Bi4HgSeS6 in C2/m by r2SCAN meta-GGA => electronic band gap at the r2SCAN level without SOC 1.20 eV
rhombohedral Br6PbSe in R-3 by r2SCAN meta-GGA => electronic band gap at the r2SCAN level without SOC 1.36 eV
triclinic C12H15NO4S in P-1 by r2SCAN meta-GGA => electronic band gap at the r2SCAN level without SOC 3.40 eV
Ca2MgWN4 in Pmn21 by r2SCAN meta-GGA => electronic band gap at the r2SCAN level without SOC 2.99 eV
triclinic C17H12ClNO5 in P-1 by r2SCAN meta-GGA => electronic band gap at the r2SCAN level without SOC 2.92 eV
monoclinic ClHgO4Re in C2/m by r2SCAN meta-GGA => electronic band gap at the r2SCAN level without SOC 3.36 eV
monoclinic B3CsO9Zn4 in P2/c by r2SCAN meta-GGA => electronic band gap at the r2SCAN level without SOC 3.50 eV
triclinic Cl3GaIn2 in P-1 by r2SCAN meta-GGA => electronic band gap at the r2SCAN level without SOC 1.34 eV
orthorhombic Al2O4Sr in Ama2 by r2SCAN meta-GGA => electronic band gap at the r2SCAN level without SOC 4.51 eV [expt.: Al2O4Sr (P21): optical gap 6.5 eV (onset of fundamental absorption in VUV spectra)]
triclinic Na2O8S2 in P-1 by r2SCAN meta-GGA => electronic band gap at the r2SCAN level without SOC 4.61 eV
layered α-AlLiO2 by r2SCAN meta-GGA => electronic band gap at the r2SCAN level without SOC 7.47 eV
rhombohedral F6GeSr in R-3m by r2SCAN meta-GGA => electronic band gap at the r2SCAN level without SOC 6.84 eV
tetragonal FO2PbSc in P4mm by r2SCAN meta-GGA => electronic band gap at the r2SCAN level without SOC 3.03 eV
trigonal O6Sb2Zn in P-31m by r2SCAN meta-GGA => electronic band gap at the r2SCAN level without SOC 2.30 eV [expt.: O6Sb2Zn (P42/mnm): band gap 3.31 eV (single crystal, 295 K, UV-vis absorption edge)]
cubic Cl6PtRb2 in Fm-3m by r2SCAN meta-GGA => electronic band gap at the r2SCAN level without SOC 2.05 eV
LaTaON2 in Fmmm by r2SCAN meta-GGA => electronic band gap at the r2SCAN level without SOC 0.99 eV [expt.: LaTaON2 (phase not stated): optical gap 2.0 eV (powder, diffuse reflectance onset)]